Formula & Symmetry & System & Method & Remark & Result & observed \\
\hline
monoclinic HfO2 & P21/c & Ta substituting for Hf, 12.5% Ta & DFT (PBE) & - & net magnetic moment of the simulation cell (spin only) 1 μB & - \\
spinel magnesium cobaltite & - & neutral missing Co atom (v$_\text{Co}$), 28-atom cell & HSE06 hybrid DFT & - & calculated max. energy gap near E$_F$ 1.049 eV; calculated E$_{gap}$ (HOMO-LUMO) 0.492 eV; net magnetic moment of the simulation cell (spin only) 3 μB; largest atomic spin magnetic moment 0.357 μB & - \\
MgTe & Fm-3m & (001) surface, 9.0 Å film & TPSS & - & calculated min. direct gap 1.510 eV & bulk MgTe (F-43m): band gap 3.5 eV (quoted in the Experimental column of Table 1) \\
Pt2Mo-type VNi2 & Immm & (001) surface, 14.8 Å film & DFT-LDA & - & γ$_{surf}$ 3.3 J/m2 & - \\
Cu$_2$GaAlO$_4$ & P-3m1 & Zn at the Al position (Zn$_\text{Al}$), under -1.2% of biaxial strain in the (0001) plane, 1 in 4 & DFT (PBEsol) & - & length of lattice vector a 2.877 Å; lattice parameter c 11.44 Å; average bond length at the dopant site (6 nearest neighbors) 2.026 Å; atomic volume change ΔΩ/Ω$_0$ 0.151 % & - \\
GaAlAs2 & P3m1 & (11-20) surface, 4.0 Å film & GLLB-SC & - & calculated band gap E$_g$ 3.4 eV & - \\
Ti2CN & P4/mmm & (110) surface, 8.5 Å film & DFT (PBEsol) & - & γ$_{surf}$ 1.6 J/m2 & - \\
MnFeP$_2$Te$_6$ & - & nanosheet & DFT-LDA & doubtful: it includes the strain energy of another functional's geometry & alloy formation energy referenced to the corresponding FePTe$_3$ and MnPTe$_3$ sheets -19.93 meV atom⁻¹ & - \\
ordered Sn$_{0.25}$Ge$_{0.375}$Si$_{0.375}$ & P1 & neutral missing Si atom (v$_\text{Si}$) (site 1 of 3), 32-atom cell, from the pure elements & DFT (PBEsol) & doubtful: it includes the strain energy of another functional's geometry & ΔE$_f$ 1.3 eV & - \\
ordered W$_{0.25}$Mo$_{0.75}$ & R-3m & (0001) surface, 4.5 Å film & DFT (PBE) & - & electron work function 3.9 eV & - \\
B2 RuAl & Pm-3m & (110) surface, 6.3 Å film & AM05 & - & calculated band gap E$_g$ 0.0 eV & bulk RuAl (Pm-3m): band gap 0 eV (metallic, no gap) \\
RuNiAl$_2$ & P4/mmm & (110) surface, 8.4 Å film & DFT (PBE) & - & electron work function 4.8 eV & - \\